Computed values

Within r²SCAN, the ordered NbW0.5Mo0.5(110) surface (P4/mmm, tetragonal) (9.0 Å slab) is found to have a workfunction of 4.57 eV.
Within r²SCAN, a neutral Va_{N} center (next to 3 Ge) in ordered Sn0.5Ge2.5N4 (I-4, tetragonal) (28-atom host supercell) is found to have a total spin moment per cell of 1 μ_B and a largest atomic spin magnetic moment of 0.241 μ_B.
Within PBEsol, a Ge_{Bi} center (site 2 of 4) in Bi9La2Sr (P4/mmm, tetragonal) (substitution level 1/18) is found to have an electronic DOS in a window of about ±0.4 eV centered on the Fermi energy of 0.542 states/eV per atom.
Within r2SCAN+SOC, a Cd_{Ga} center (next to 1 Ga, 5 Hf and 3 Zn) in Ga3ZnHf3 (C2/m, monoclinic) (substitution level 1/18) (remark: doubtful: it includes the strain energy of another functional's geometry) is found to have a substitution energy E_sub of 1.34 eV.
Within PBEsol+DMFT, ZrCo2Si2 (I4/mmm, tetragonal) is found to have a largest lasting magnetic moment of any d shell in the paramagnetic regime of 0.111 μ_B and a highest instantaneous on-site magnetic moment of the d electrons of 1.355 μ_B.
Sn substituting for Pt in A15 Cr3Pt (Pm-3n) (25% Sn) was studied in WC, where its electronic DOS in a window of about ±0.4 eV centered on the Fermi energy equals 1.174 states/eV per atom.
NiGdSb (F-43m, cubic) was studied in PBEsol, where its largest atomic spin magnetic moment equals 6.807 μ_B.
A neutral H_{i} center in VTi2Ta3C6 (P-1, triclinic) (24-atom host supercell) was studied in rMS-RPBEl, where its electronic DOS in a window of about ±0.4 eV centered on the Fermi energy equals 0.307 states/eV per atom.
The (0001) surface of Mg2PtSn (P63/mmc) (4.2 Å film) was studied in HSE06 (remark: doubtful), where its electronic DOS in a window of about ±0.2 eV centered on the Fermi energy equals 0.307 states/eV per atom.
WMoSb3 (Cm, monoclinic) was studied in SOGGA, where its electronic DOS in a window of about ±0.4 eV centered on the Fermi energy equals 0.482 states/eV per atom and its formation energy referenced to the C2/m phases of Mo2Sb3 and W2Sb3 equals 1.716 meV/atom.
Within r²SCAN, the ZnRu2W(110) surface (Fm-3m, cubic) (6.4 Å slab) is found to have a workfunction of 4.80 eV.
A film with its surfaces parallel to the (100) planes of CuIr2Nb (film thickness ca. 8 Å, Miller indices {110} in the underlying tetragonal lattice, Ag substitution at the outermost Cu positions) was studied in rev-vdW-DF2, where its workfunction equals 4.93 eV.
the Sn7Au2Ni4(100) surface (C2/m, monoclinic) (13.2 Å slab) was studied in PBEsol, where its workfunction equals 4.54 eV.
Within HSE06, a Cd_{Al} center in tau-AlMn (P4/mmm, tetragonal) (substitution level 1/16) is found to have an electronic DOS in a window of about ±0.4 eV centered on the Fermi energy of 0.412 states/eV per atom, a spin polarization near EF of -38.50 % and a largest atomic spin magnetic moment of 4.046 μ_B.
A neutral H_{i} center in ZrMgSi2O7 (C2, monoclinic) (33-atom host supercell) was studied in r²SCAN, where its max. displacement of host atoms equals 0.740 Å.
A Ta_{W} center (site 1 of 2) in MoTiW2Te8 (P3m1, trigonal) (substitution level 1/6) was studied in rev-vdW-DF2, where its electronic DOS in a window of about ±0.4 eV centered on the Fermi energy equals 0.381 states/eV per atom.
Within WC, the Cr8W(110) surface (I4/mmm, tetragonal) (18.2 Å slab) (remark: doubtful: it includes the strain energy of another functional's geometry) is found to have a γ_surf of 3.77 J/m2.
Within HSE06, PtPdNi2Si2 (P4mm) is found to have an electronic DOS in a window of about ±0.4 eV centered on the Fermi energy of 0.121 states/eV per atom.
A neutral Fe_{Hf} center in AlFe2Hf (P4/mmm, tetragonal) (32-atom cell, chemical potentials of the pure elements) was studied in BEEF-vdW (remark: doubtful: it includes the strain energy of another functional's geometry), where its energy of formation equals 0.84 eV.
Within LDA, the Al5CoIr4(101) surface (P4/mmm, tetragonal) (11.6 Å slab) is found to have an electronic DOS in a window of about ±0.2 eV centered on the Fermi energy of 0.398 states/eV per atom and a largest atomic spin magnetic moment of 0.001 μ_B.
Ag3PS4 (Pmn21, orthorhombic) was studied in r²SCAN, where its calculated widest band gap in the vicinity of the Fermi level equals 1.524 eV and its calculated occupied-unoccupied gap equals 1.524 eV. Experiment gives it an optical gap of 2.43 eV (at room temperature, by diffuse reflectance).
NiO2 (P63mc, hexagonal) was studied in LDA, where its calculated band-gap energy equals 0.87 eV.
A Zn_{Ir} center (site 1 of 2) in IrNb (Pmma, orthorhombic) (substitution level 1/12) was studied in PBEsol (remark: doubtful: the average over energy may be far from the value at the Fermi level itself, and can even change the other way), where its electronic DOS in a window of about ±0.4 eV centered on the Fermi energy equals 0.818 states/eV per atom.
Within r2SCAN+SOC, V7Ta6 (R-3m, rhombohedral) is found to have an electronic DOS in a window of about ±0.4 eV centered on the Fermi energy of 0.930 states/eV per atom.